Q: What does PET-OMAD-S (machine-learned potential) give for cubic SrCaAgP (space group F-43m)?
A: The cell volume per atom is 23.8 Å^3/atom.

Task: estimate the PET-MAD-S 1.6 (machine-learned potential) result for tetragonal Ca2Y4Pt5Au (space group I4/mmm).
Answer: enthalpy of formation -1.15 eV per atom

Task: estimate the HSE result for orthorhombic CdZn2S2Se (space group C222).
Answer: calculated direct band gap 1.806 eV

Task: estimate the r²SCAN result for orthorhombic VWRhAg (space group Pmmm) (remark: without LO-TO splitting).
Answer: highest-frequency Γ mode without LO–TO splitting 243 cm⁻¹

Task: estimate the HSE12s result for cubic MgHfPtZn (space group F-43m) (-0.75% biaxial strain in the (001) plane).
Answer: lowest optical phonon frequency at Γ (imaginary shown as negative) 93.06 cm⁻¹

Task: estimate the PET-MAD-S 1.6+D3(BJ) (machine-learned potential) result for rhombohedral La2SeF2Cl2 (space group R-3m) (+1.2% uniaxial strain along [1-100]) (remark: without LO-TO splitting).
Answer: highest-frequency Γ mode without LO–TO splitting 307 cm⁻¹

Q: What does HSE give for trigonal Ga2Al2P3Bi (space group P3m1)?
A: The average DOS within approximately ±0.2 eV of the Fermi level is 0.095 states/eV per atom.

Task: estimate the LDA result for LaAuSb (space group P63mc).
Answer: cell volume per atom 25.7 Å^3/atom
Measurements on LaAuSb (P63/mmc) find a volume of 26.13 Å³/atom (295 K, diffraction).

Task: estimate the MACE-MPA-0 (machine-learned potential) result for tetragonal Hf3ScAg4 (space group I4mm).
Answer: cell volume per atom 19.5 Å^3/atom

Q: What does r²SCAN give for monoclinic Sc4GeO8 (space group C2/m) (on the lattice of Ga4GeO8)?
A: The lowest optical phonon frequency at Γ (imaginary shown as negative) is 128.1 cm⁻¹, the direction-averaged optical dielectric constant is 4.163 and the orientationally averaged refractive index in the long-wavelength limit is 2.041.

Task: estimate the GGA-PBEsol result for rhombohedral Sc2Mn3Fe (space group R-3m).
Answer: enthalpy of formation -0.19 eV per atom

Task: estimate the HSE result for rhombohedral KZn2Cd2As3 (space group R-3m).
Answer: calculated energy gap 0.00 eV

Q: What does r²SCAN give for BaZnOS (space group P63mc)?
A: The a-axis length is 4.056 Å, the length of lattice vector c is 12.05 Å, the density ρ is 4.849 g/cm^3 and the average nearest-neighbor distance ⟨dNN⟩ is 2.186 Å.

Task: estimate the PET-OMAD-S (machine-learned potential) result for orthorhombic MgCu2SiS2Se2 (space group Fmm2) (remark: without LO-TO splitting).
Answer: highest-frequency Γ mode without LO–TO splitting 463 cm⁻¹

Q: What does r²SCAN+rVV10+SOC give for KHg2AlS4 (space group I222) (at 1 GPa)?
A: The cell volume per atom is 24.2 Å^3/atom.

Q: What does MN12-L give for β-selenium(IV) oxide (-0.8% biaxial strain in the (001) plane)?
A: The calculated direct band gap is 4.878 eV.